1. CdGeN2 (Pca21): r2SCAN total magnetic moment per atom 0.00 μ_B/atom
2. C2 K2 O6 Zn1 (P4̄, #81): r2SCAN total magnetic moment per atom 0.00 μ_B/atom
3. Nb3Co3Sb4 (I-43d), element: Sb: a learned potential, harmonic, on a structure that the potential relaxed and DFT didn't minimum optical mode frequency at Γ from a machine-learning force field (MLFF, imaginary modes negative) 61 1/cm, highest Γ-point phonon frequency without LO-TO splitting (machine-learning potential) 327 1/cm, lowest phonon frequency at cell-doubling wavevectors from a machine-learning potential (negative if imaginary) 49 1/cm, largest imaginary phonon frequency from a machine-learning potential (given as negative, 0 if none) 0 1/cm, highest phonon frequency from a machine-learned interatomic potential 328 1/cm, average vibrational frequency calculated with a machine-learned force field 168 1/cm
4. Tl2Ti2O5 (C2/m): r2SCAN ΔEf -2.46 eV/atom
5. Ge1 Sn1 Te2 (P2₁/m, #11): r²SCAN+rVV10 total magnetic moment per atom 0.00 μ_B/atom
6. layered perovskite K₂MgF₄: r²SCAN, of the electrons alone, at long wavelengths optical refractive index 1.401, optical birefringence 0.003; vs expt.: refractive index 1.381 (in the basal plane)
7. RbSrPt2As2 (P-3m1): r2SCAN atomic volume 25.9 Å3/atom
8. Bi1 Na1 Zn1 (P4/nmm, #129): r²SCAN+rVV10 atomic volume 25.3 Å3/atom
9. Bi2 Li1 (I4/mmm, #139): r²SCAN, from the optical spectrum Drude plasma energy ħω_p 8.13 eV
10. Ge1 Ir1 Th1 (Pnma, #62): r2SCAN ΔEf -0.97 eV/atom
11. As1 I2 Sc3 Se2 (Immm, #71), compare: mixture: BEEF-vdW against the same mixture reaction energy for formation from competing phases with the BEEF-vdW functional 16 meV atom⁻¹
12. Cl1 F2 N1 O1 (P2₁/m, #11): HSE06+D3 calculated E_gap 3.20 eV
13. Ca1 Hg2 (P6/mmm, #191): r2SCAN Fermi velocity (RMS average) 7.63 10⁵ m/s, middle plasma frequency divided by the lowest 1.0
14. Bi2 I2 Mg1 (R3̄m, #166), temperature: 300, bands: hse06, carriers: holes, doping: 19: perturbation theory (r²SCAN) ε∞ (AMSET input) 8.2
15. K2 O2 (Cmce, #64): HSE06 static dielectric constant 5.9
16. alpha-GeTe: r²SCAN+rVV10, averaged at 300 K mean hole effective mass mh* 0.17 m_e; vs expt.: hole mass 0.3 m_e (2e+20 carriers per cm³, density-of-states)
17. Pt1 Sc1 Sn1 (F4̄3m, #216): PBEsol atomic volume 21.2 Å3/atom; vs expt.: Pt1 Sc1 Sn1 (P-62c): volume 19.13 Å³/atom (diffraction)
18. H1 O5 Pb1 V1 Zn1 (P2₁2₁2₁, #19): r²SCAN+rVV10 ΔEf -1.95 eV/atom
19. Rb2 S4 Zr1 (Pbca, #61): r²SCAN+rVV10 ΔEf -1.53 eV/atom
20. Sc2Cl3 (C2/m): r2SCAN electronic dielectric constant 7.07
21. Mn1 S1 (P6₃mc, #186): HSE06 ΔEf -1.21 eV/atom; vs expt.: Mn1 S1 (amorphous): formation enthalpy -51.1 kcal/mol (298 K, precipitated, pink)
22. B1 S2 Ta2 (R3̄m, #166): r²SCAN+rVV10 density ρ 9.08 g/cc, cohesive energy of the solid 6.75 eV/atom, density of states at the Fermi energy 0.48 per eV per atom
23. As2 Mg6 O21 V4 (C2/m, #12): r2SCAN calculated E_gap 3.06 eV
24. CdSb2Br2 (P-3m1): rev-vdW-DF2 density ρ 5.31 g/cc, energy relative to the most stable decomposition products 46 meV atom⁻¹